DFT results

DFT (LDA) run on TiVGe₄(110) surface in F222, 8.6 Å film finished: magnetization M = 0.15 μB per atom
DFT-r2SCAN run on YScTa₂O₈ in P2, neutral native O interstitial, 24-atom cell, from the pure elements finished: formation energy = 1.28 eV
DFT-PBEsol run on ZrPtGe in F-43m, (110) surface, 6.5 Å film finished: work function = 4.12 eV
DFT-PBEsol run on ZrSe₂, Zr-site Hf in a sheet, 1 in 12 finished: energy of substitution = 0.14 eV
DFT-PBE run on orthorhombic FeSe₂(010) surface, 11.6 Å film (remark: doubtful) finished: specific surface energy = 0.94 J/m^2
r2SCAN+rVV10 run on TaNbAsP in Imm2, neutral P vacancy, 36-atom cell, from the pure elements finished: formation energy = 4.78 eV
HSE06@PBE run on ZrSiO₄ in Cmmm finished: calculated Eg = 3.34 eV [measured: ZrSiO4 (I41/amd): band gap = 7.1 eV (estimate from synchrotron-excited luminescence spectra)]
HSEsol run on wurtzite InN in P63mc, C substituting for N, 25% C finished: calculated energy gap between occupied and unoccupied states = 0.000 eV